Simulation summary

GW (G₀W₀@LDA) gives zinc-blende GaAs a calculated minimum direct band gap of 0.979 eV. Measurements on GaAs (F-43m) find a band gap of 1.4 eV (300 K).
PET-OMat-S (machine-learned potential) gives ScHf2TaO8 [I-4] (+2% biaxial strain in the (001) plane) a V/N of 11 Å³ per atom.
HSE06@PBE gives CdZn2Te3 [#156] (ε_[1-100] = +2%, uniaxial) a calculated minimum direct band gap of 1.394 eV.
PET-OMAD-S (machine-learned potential) gives Cu2TlInSe4 [#82] (ε_[001] = +2.4%, uniaxial) a V/N of 25 Å³ per atom.
LDA gives Li7Mg [#187] a formation enthalpy of 0.0 eV atom⁻¹.
PBEsol gives FePt [#166] (alternating spin-up and spin-down (10-11) planes) a V/N of 13 Å³ per atom. Experimentally, FePt (P4/mmm) has a volume of 13.80 Å³/atom (diffraction).
HSE06@PBE predicts that β-H2CdO2 (uniaxial ε_[0001] = -1.5%, ε⊥ = 0) has a calculated minimum direct band gap of 3.678 eV.
LAK predicts that Ni2Sn [#194] (10 GPa) has a DOS within ~0.2 eV of EF of 0.559 states/eV per atom.
GFN1-xTB (tight binding) gives ordered Ga0.75Al0.25P [#156] (ε_[0001] = +1%, uniaxial) a V/N of 22 Å³ per atom.
Buckingham (force field) predicts that rutile TiO2 [P42/mnm] (+1% uniaxial strain along [100]) has an E_strained − E_unstrained of 0.486 meV per atom and an axial stress under uniaxial loading (tensile positive) of 1.530 GPa.
r2SCAN0 predicts that ordered Sc0.5Al0.5N [#187] has a calculated VBM–CBM gap of 3.9 eV.
PBEsol gives VTa2NbC4 [#25] (ε_[100] = -0.75%, uniaxial) an E_strained − E_unstrained of 0.957 meV per atom and an axial stress under uniaxial loading (tensile positive) of -3.697 GPa.